Computed values

With hybrid DFT (HSE06), we obtain for CaMgS2 in R-3m, no. 166 a calculated smallest direct gap of 4.681 eV. With DFT (LDA), we obtain for CAsO3 in R-3m a hole effective mass mh* harmonically averaged over directions of 0.616 mₑ. Calculations on barium hexafluoroplumbate in R-3m, no. 166 with DFT (r2SCAN) yield a calculated smallest direct gap of 3.867 eV. Calculations on Rb2PdH6 in Fm-3m, no. 225 with DFT (LDA) yield a Hill shear modulus of 7.84 GPa, an aggregate Young's modulus Y (VRH) of 20.64 GPa, an elastic stiffness coefficient c11 of 28.54 GPa, an elastic stiffness coefficient c12 of 13.90 GPa and an elastic stiffness coefficient c44 of 8.21 GPa. Calculations on BaAl2B2O7 in R32, no. 155 (on the lattice of BaSb2B2O7) with DD-PBE0 yield a calculated smallest direct gap of 6.043 eV. When unstrained BaAl2B2O7 (R32) is measured, the optical gap is 6.19 eV. With MACE-MPA-0 (machine-learned potential), we obtain for Hf2V3Cr in R-3m, no. 166 (remark: doubtful: it relaxed to a cell whose proportions differ from the given one's by over 8%; without LO-TO splitting) a highest Γ-point phonon frequency of 214 cm^-1. Calculations on CsAuC2 in P42/mmc with DFT-PBEsol yield an elastic stiffness coefficient c44 of 1.04 GPa. Calculations on K2AlH5 in P4/mmm, no. 123 with DFT (LDA) yield an elastic stiffness coefficient c13 of 13.89 GPa, an elastic stiffness coefficient c33 of 76.97 GPa, an elastic stiffness coefficient c44 of 21.03 GPa, a VRH Poisson's ratio of 0.205, a longitudinal wave speed cL in a polycrystal of 5.526 km s⁻¹ and a polycrystalline shear wave velocity of 3.366 km s⁻¹. With TM, we obtain for triniobium aluminide in P4/mmm, no. 123 an electronic density of states near the Fermi level (within about 0.4 eV) of 0.702 states/eV per atom. Calculations on Hf2WPd in P4/mmm (+1.5% uniaxial strain along [110]) with BEEF-vdW yield an electronic density of states near the Fermi level (within about 0.2 eV) of 0.704 states/eV per atom, a mean Fermi speed of 4.255 10⁵ m/s, an E_strain of 2.425 meV per atom and a longitudinal stress in uniaxial tension (+) or compression (−) of 2.767 GPa. With hybrid DFT (HSE06), we obtain for SiO2 in C2221 (+4.5% uniaxial strain along [001], other dimensions held) (remark: doubtful: the cell's symmetry or starting geometry may have kept it from a lower structure) a calculated E_gap of 7.36 eV. Experimentally, unstrained SiO2 (phase not stated) has a band gap of 8.95 eV. Calculations on BaSrBiF in P4/nmm with r2SCAN+D3(BJ) yield an E_f of -2.17 eV atom⁻¹. With DFT-PBEsol, we obtain for Ga5AlP3Sb3 in P3m1 a calculated E_gap of 0.00 eV. With HSE06+BSE, we obtain for chalcopyrite zinc silicon nitride a n at 589 nm including e–h interaction of 2.265. As measured, ZnSiN2 (Pna21) has a refractive index of 2.205 (film, at 676.4 nm, along c, TE max guided mode, assumed to be n_z). Calculations on Sc2HfGa in P4/mmm, no. 123 with HSEsol yield a lowest zone-centre optic mode frequency (negative when imaginary) of 104.3 cm^-1. Calculations on tungsten dioxide in Fm-3m, no. 225 (+1% biaxial strain in the (001) plane) with MS2 yield an electronic density of states near the Fermi level (within about 0.2 eV) of 1.428 states/eV per atom and a mean Fermi speed of 1.936 10⁵ m/s. With MS-PBEl, we obtain for SnHfSi2O7 in C2 a calculated smallest direct gap of 3.314 eV. Calculations on RbLiCdS2 in P3m1, no. 156 with PET-MAD-S 1.6 (machine-learned potential) yield an atomic volume of 24.6 A^3/atom. With hybrid DFT (HSE06), we obtain for Nb3WB4 in Cm, no. 8 an E_f of -0.82 eV atom⁻¹. Calculations on Cs2H2FCl3 in Fmm2, no. 42 (-1.2% uniaxial strain along [100]) with DFT-PBEsol yield an E_strain of 0.176 meV per atom and a longitudinal stress in uniaxial tension (+) or compression (−) of -0.172 GPa. Calculations on HfZrCuZn in P4mm, no. 99 with DFT-PBEsol yield a ΘD (elastic) of 245.8 K. With PET-OMat-S (machine-learned potential), we obtain for MgZrZn6 in P4/mmm, no. 123 an elastic stiffness coefficient c44 of 51.62 GPa, a VRH Poisson's ratio of 0.259, a longitudinal wave speed cL in a polycrystal of 4.527 km s⁻¹, a polycrystalline shear wave velocity of 2.584 km s⁻¹ and a ΘD (elastic) of 334.7 K. With DFT (r2SCAN), we obtain for Lu2ZnSb in Amm2, no. 38 an atomic volume of 23.5 A^3/atom. With PET-OMat-S (machine-learned potential), we obtain for Ca2RhCuN in P4/mmm, no. 123 an atomic volume of 18.8 A^3/atom. Calculations on strontium sulfate in I4_1/amd, no. 141 with DFT-PBEsol yield an atomic volume of 13.9 A^3/atom. As measured, SrSO4 (Pnma) has a volume of 12.83 Å³/atom (diffraction). Calculations on InGa3AsBi3 in Amm2 (+1% biaxial strain in the (001) plane, other dimensions held) with MACE-MPA-0+D3(BJ) (machine-learned potential) (remark: without LO-TO splitting) yield a highest Γ-point phonon frequency of 209 cm^-1. With PET-OMat-S (machine-learned potential), we obtain for CoNi2Ag in R-3m, no. 166 (remark: without LO-TO splitting) a highest Γ-point phonon frequency of 278 cm^-1. With DFT (r2SCAN), we obtain for Ca4YScS6 in C2/m, no. 12 a ρ of 3.127 g/cm^3, an average nearest-neighbor distance of 2.733 Å, a cell parameter a of 6.804 Å, a b lattice parameter of 11.86 Å, a c of 6.802 Å and a conventional unit cell angle β of 109.7 °. With SOGGA11, we obtain for half-Heusler HfRhAs in F-43m, no. 216 an atomic volume of 18.7 A^3/atom. With DFT (r2SCAN), we obtain for CdYSn2 in P4/mmm, no. 123 a ρ of 7.350 g/cm^3, an average nearest-neighbor distance of 3.238 Å, a cell parameter a of 4.739 Å, a c of 4.413 Å and a ⟨d⟩ from the Cd site to its 12 NNs of 3.276 Å. Calculations on Ti7AlN2 in Fm-3m, no. 225 with HSE12s yield an electronic density of states near the Fermi level (within about 0.2 eV) of 0.891 states/eV per atom. Calculations on TlO in I4/mmm, no. 139 with DFT (LDA) yield an atomic volume of 19.3 A^3/atom.